lanthanum boride (LaB₆) in Pm3̄m, #221, -0.8% biaxial strain in the (001) plane by PET-OMat-S (machine-learned potential) → strain-induced change in total energy 1.895 meV per atom, average in-plane stress (σxx + σyy)/2 (tensile > 0) -3.794 GPa
wurtzite AlN in P6₃mc, #186, +3% biaxial strain in the (0001) plane by GGA-PBEsol → V/N 10.9 Å³/atom; vs expt.: unstrained AlN (P63mc): volume = 10.43 Å³/atom (diffraction)
ordered Ga₀.₂₅Al₀.₇₅N in P4̄m2, #115 by GGA-PBEsol (remark: doubtful) → directionally averaged hole effective mass (harmonic mean) 0.611 m₀
cuprite Cu₂O, -1% biaxial strain in the (001) plane by GGA-PBEsol → V/N 12.6 Å³/atom; vs expt.: unstrained Cu2O (Pn-3m): volume = 12.97 Å³/atom (diffraction)
CaZn2As2 in P-3m1, at 6 GPa by GGA-PBE → calculated smallest direct gap 0.667 eV
ordered Sn₀.₂₅Si₀.₇₅ in Fmm2, #42 by GGA-PBEsol → theoretical density 3.439 g cm⁻³, average distance from each atom to its closest neighbor 2.413 Å, a-axis lattice constant 4.015 Å, b 9.611 Å, lattice parameter c 10.16 Å, avg. NN distance at the Sn site (4 neighbors) 2.583 Å
B2 GaNi in Pm3̄m, #221 by GGA-PBEsol → room-temperature resistivity 11.0 μΩ cm
HfZn3 in Fm-3m by LDA → density of states N(E) averaged over approximately EF ± 0.2 eV 0.251 states/eV per atom, mean Fermi speed 6.164 10⁵ m/s, isotropic shear modulus μ (Hill approximation) 45.89 GPa, isotropic Young's modulus in the Voigt–Reuss–Hill (VRH) scheme 123.8 GPa, Poisson's ratio (Voigt–Reuss–Hill average) 0.349, polycrystalline P-wave velocity 4.271 km s⁻¹
rock-salt TaC in Fm-3m, at 16 GPa by GGA-PBEsol (remark: without LO-TO splitting) → highest Γ-point phonon frequency 609 cm-1
antifluorite Na₂Te, -3% uniaxial strain along [001] by LDA → strain-induced change in total energy 2.522 meV per atom, uniaxial tensile stress (negative in compression) -0.872 GPa
CuPt-ordered InP₀.₅As₀.₅ in R3m, #160 by GGA-PBEsol → V/N 26.8 Å³/atom
Ti-W-Co compound TiWCo₆ in P6̄m2, #187 by SevenNet-l3i5 (machine-learned potential) → wavenumber of the lowest-lying optical phonon at the Brillouin zone centre (negative if imaginary) 87.21 cm-1